Ge2SnS3 (P-3m1); BEEF-vdW; shear modulus (Hill average): 38.25 GPa; Young's modulus (Hill average): 93.10 GPa; elastic constant C11: 101.4 GPa; elastic constant C12: 23.90 GPa; elastic constant C13: 37.14 GPa; elastic constant C33: 94.37 GPa
Cl3 Cs1 Na2 (No. 164); PBEsol; static dielectric constant: 6.5
Al2 Ca1 Te4 (No. 97); AM05; computed smallest direct gap: 1.467 eV
SiP (silicon phosphide) (No. 160); r2SCAN+D3(BJ)+SOC; volume: 20.3 Å³ per atom [measured: SiP (Cmc21): volume 20.64 Å³/atom (293 K, diffraction)]
BaMg2Si2O7 (C2/c), +4.5% biaxial strain in the (001) plane, other dimensions held; r²SCAN (remark: without LO-TO splitting); highest zone-center phonon frequency: 1043 cm⁻¹
CaTiP2O8 (C2/m), +3.6% biaxial strain in the (100) plane, other dimensions held; CAM-B3LYP; computed smallest direct gap: 7.142 eV; median energy of the optical transitions: 15.16 eV
C₃H₂₀N₄S₁₀ (No. 42), at 1.5 GPa; rVV10 (remark: without LO-TO splitting); highest zone-center phonon frequency: 3067 cm⁻¹
Ba3 O9 Sn2 Zr1 (No. 123), at 3 GPa; PBEsol; mean electron effective mass: 0.27 electron masses
pseudobrookite-type Sc₂TiO₅; MACE-MPA-0 (machine-learned potential); formation energy: -3.53 eV per atom
indium monotelluride-II; rSCAN; computed band gap: 0.00 eV [measured: InTe (tetragonal TlSe-type, I4/mcm): band gap 0.4 eV (77 K, scanning tunnelling spectroscopy)]
Ca2LaGaCu2Se6 (Pm); r²SCAN; volume: 23.9 Å³ per atom
Cl6 Hg1 Rb1 Tl1 (No. 149); PET-OMAD-S (machine-learned potential); formation energy: -1.00 eV per atom